KFeO3 (Pm-3m)
functional: r²SCAN+SOC
density of states within about 0.2 eV of the Fermi energy: 0.313 states/eV per atom
largest atomic spin magnetic moment: 3.019 Bohr magnetons
maximum absolute site-resolved orbital moment m_orb: 0.008 Bohr magnetons

Cu2MnAlO4 (P-3m1)
functional: r2SCAN
mean atomic volume: 11 Å³/atom

W3VS2Se4Te2 (P3m1)
functional: PBEsol+SOC
density of states within about 0.4 eV of the Fermi energy: 0.249 states/eV per atom
largest atomic spin magnetic moment: 0.801 Bohr magnetons
maximum absolute site-resolved orbital moment m_orb: 0.001 Bohr magnetons

Cd3In2Al (Cmmm), -1.2% biaxial strain in the (001) plane
functional: PBEsol
calculated VBM–CBM gap: 0.0 eV

MgSc2SnO6 (P-3m1)
functional: evGW0@r²SCAN
calculated E_g^dir: 2.894 eV
median of the energy distribution of optical transitions: 10.31 eV

PuNi3 (Pm-3m)
functional: r2SCAN
remark: doubtful
formation energy from the elements: -0.1 eV atom⁻¹

C10H6S2 (P-1), at 0.5 GPa
functional: HSE06+D3
calculated VBM–CBM gap: 3.3 eV

SbNbO4 (Cmc21)
functional: B3LYP
calculated VBM–CBM gap: 3.6 eV
expt.: SbNbO4 (Pna21): band gap 3.1 eV (powder, diffuse reflectance)